Simulation summary

rhombohedral CaFe₂HfO₆ (R32, rhombohedral); DFT-PBE (remark: doubtful: it includes the strain energy of another functional's geometry); formation energy: -2.14 eV per atom
hexagonal-diamond Ge (P6₃/mmc, hexagonal), +2.4% [112̄0] uniaxial strain, lateral dimensions fixed; GFN1-xTB (tight binding); theoretical band gap: 0.00 eV
cubic WN₂ (Fd3̄m, cubic), +3% strain applied along the [001] axis; HSE06@PBE; theoretical smallest direct gap: 1.511 eV
monoclinic ordered Zr₀.₅Ti₀.₅Se₂ (P2₁, monoclinic); DFT-PBE; density: 5.543 g/cm³; mean distance to the nearest neighbour: 2.587 Å; lattice constant a: 6.355 Å; lattice constant b: 6.515 Å; lattice constant c: 6.670 Å; β of the conventional cell: 99.17 °
trigonal Pb₃S₂Se (P3̄m1, trigonal); WC (remark: doubtful: it includes the strain energy of another functional's geometry); formation energy: -0.53 eV per atom
tetragonal IrCoSi₄ (P4/mmm, tetragonal); SevenNet-l3i5 (machine-learned potential) (remark: doubtful: it relaxed to a cell whose proportions differ from the given one's by over 8%; without LO-TO splitting); highest zone-center phonon frequency: 385 cm⁻¹
orthorhombic HfZr₂SiS₈ (Pmm2, orthorhombic), using the HfZr₂TiS₈ cell parameters; DFT-PBEsol; density of states within about 0.4 eV of the Fermi level: 0.335 states/eV per atom
cubic LiCrRu₂ (Fm3̄m, cubic); DFT-PBE; lattice constant a: 5.825 Å; density: 8.772 g/cm³; mean distance to the nearest neighbour: 2.523 Å; shortest distance from Cr to its first shell of neighbours: 2.523 Å; longest distance from Cr to its first shell of neighbours: 2.523 Å
fluorite CdF₂, using the CaF₂ cell parameters; revPBE; mean electron effective mass: 0.39 electron masses [lab value: unstrained CdF2 (Fm-3m): electron mass 0.4 m_e]
monoclinic Sc₅AlN₆ (C2/m, monoclinic), (001) in-plane biaxial strain of -0.8%; DFT-PBE; longest distance from Sc to its first shell of neighbours: 2.269 Å; strain normal to the (001) plane: 0.540 %
orthorhombic Na₂SiO₃ (Cmc2₁, orthorhombic), (010) in-plane biaxial strain of -1%; DFT-PBEsol; volume: 12.8 Å³ per atom [lab value: unstrained Na2SiO3 (Cmc21): volume 12.58 Å³/atom (diffraction)]
hexagonal AgY₃S₃TeSe (P6̄, hexagonal); HSE06@PBE; theoretical band gap: 2.49 eV
ZrTi2N3 (Immm), -1% uniaxial strain along [010]; optB88-vdW; density of states within about 0.2 eV of the Fermi level: 0.423 states/eV per atom; energy relative to the unstrained cell: 1.689 meV/atom; uniaxial stress, positive in tension: -5.038 GPa
orthorhombic ordered CdS₀.₅Se₀.₅ (I2₁2₁2₁, orthorhombic); PBEsol+D3(BJ) (remark: doubtful: it includes the strain energy of another functional's geometry); formation energy: -0.56 eV per atom
trigonal Te, (0001) in-plane biaxial strain of -2%; DFT-HSE06; theoretical smallest direct gap: 0.432 eV [lab value: unstrained Te (P3121): band gap 0.33 eV (298 K)]
ilmenite KSbO₃; DFT-r2SCAN; mean electron effective mass: 0.45 electron masses
hexagonal CuAl (P6̄m2, hexagonal), -2.25% strain applied along the [0001] axis; PET-OMAD-S (machine-learned potential); lowest optical phonon at the zone centre (negative if imaginary): 182.2 cm⁻¹
Ba3Ti2SnO9 (Cmm2), +1.2% uniaxial strain along [010]; LAK; theoretical smallest direct gap: 3.018 eV
tetragonal In₂Fe₂CSe (P4mm, tetragonal); PET-OMat-S (machine-learned potential); shear modulus (Hill average): 25.06 GPa; Young's modulus (Hill average): 64.71 GPa; elastic constant C11: 157.4 GPa; elastic constant C12: 45.31 GPa; elastic constant C13: 29.29 GPa; elastic constant C33: 42.51 GPa
PtSSe, sheet; HSE03; theoretical band gap: 2.13 eV
Li2TaNbO6 (R3), +1.6% uniaxial strain along [11-20], other dimensions held; DFT-PBEsol; energy relative to the unstrained cell: 1.476 meV/atom; uniaxial stress, positive in tension: 3.363 GPa
monoclinic TiNbMo₂N₄ (Cm, monoclinic); MACE-MPA-0 (machine-learned potential) (remark: without LO-TO splitting); highest zone-center phonon frequency: 546 cm⁻¹
TaNbAl6 (Cmmm), -0.75% biaxial strain in the (010) plane; MACE-MPA-0 (machine-learned potential); lowest optical phonon at the zone centre (negative if imaginary): 133.2 cm⁻¹
monoclinic Ba₂BiTaO₆; DFT-PBEsol; volume: 15.5 Å³ per atom
monoclinic HgMgSnSe₂S₂ (C2, monoclinic); DFT-PBEsol; mean electron effective mass: 0.18 electron masses
cubic Sr₂MnMoO₆ (Fm3̄m, cubic), under 4.5 GPa; DFT-PBE (remark: doubtful); net magnetic moment: 0.12 μB per atom
MgGa2GeN4 (I-4), -0.75% biaxial strain in the (001) plane; DFT-PBE; energy relative to the unstrained cell: 0.839 meV/atom; mean in-plane stress, positive in tension: -1.599 GPa
trigonal GeBi₃SbTe₇ (P3m1, trigonal), -2.4% strain applied along the [112̄0] axis; rev-vdW-DF2; theoretical smallest direct gap: 0.291 eV
rhombohedral ordered In₀.₅Al₀.₅ScO₃ (R3, rhombohedral), (0001) in-plane biaxial strain of +1.5%; LAK (remark: doubtful: it includes the strain energy of another functional's geometry); energy relative to the unstrained cell: -10.72 meV/atom
rhombohedral BaTiO₃; DFT-PBE; mean electronic relative permittivity: 5.513; long-wavelength refractive index (mean over directions): 2.348 [lab value: BaTiO3 (P4mm): refractive index 2.39 (single crystal, wavelength not explicitly stated); BaTiO3 (tetragonal perovskite, P4mm): electronic permittivity 5.3 (single crystal, ellipsometry)]
Fe3NiC (Pm-3m); DFT (LDA); volume: 9.9 Å³ per atom
Hf4S5TeSe2 (Cm); MS2 (remark: doubtful: the gap is so narrow that the bands may be crossed or inverted); theoretical smallest direct gap: 0.110 eV